Computed values

formula	symmetry	system	lab value	theory	remark	result
KBPO4F	Cc	neutral missing F atom (v(F)), 48-atom cell	-	DD-RSH-CAM	doubtful	computed largest Eg near the Fermi energy 5.705 eV
Na2GeO3	Cm	neutral O interstitial (O(i)), 36-atom cell	-	HSE	-	computed largest Eg near the Fermi energy 4.149 eV; computed gap between the highest occupied and lowest unoccupied levels 4.149 eV
Cd7HgS7Se	Cm	neutral missing Cd atom (v(Cd)) (site 2 of 5), 32-atom cell	-	RS-DDH	doubtful: the moment doesn't fit the electron count, so bands are partly filled on this k-mesh	computed largest Eg near the Fermi energy 1.301 eV; computed gap between the highest occupied and lowest unoccupied levels 0.000 eV; net μ_spin per cell 0.996 μ_B; max. atomic spin moment ms 0.253 μ_B
delafossite CuGaO2	-	-	band gap 2.55 eV (powder, optical absorption)	DD-PBE0	-	computed largest Eg near the Fermi energy 2.569 eV; computed gap between the highest occupied and lowest unoccupied levels 2.569 eV
SrPdF6	R-3	-	-	DD-r2SCANH	-	computed largest Eg near the Fermi energy 7.622 eV; computed gap between the highest occupied and lowest unoccupied levels 7.622 eV
Ga2AlN3	C2221	neutral H interstitial, 48-atom cell	Ga2AlN3 (alloy, P63mc): band gap 4.09 eV (film, photoluminescence peak)	HSE	-	computed largest Eg near the Fermi energy 3.713 eV; computed gap between the highest occupied and lowest unoccupied levels 0.000 eV
Pb2SeTe	P2/m	-	PbSe0.5Te0.5 (alloy, Fm-3m): band gap 0.3 eV (300 K, optical gap)	DD-r2SCANH	doubtful: the cells may differ in a second way, such as a distortion that only some of them made, so their differences needn't come from the stated change	computed largest Eg near the Fermi energy 0.906 eV
cubic antiperovskite Sr3SnO	-	substitutional As impurity at the Sn site (As(Sn)), 14.3% As	-	HSE	-	computed largest Eg near the Fermi energy 0.262 eV; computed gap between the highest occupied and lowest unoccupied levels 0.000 eV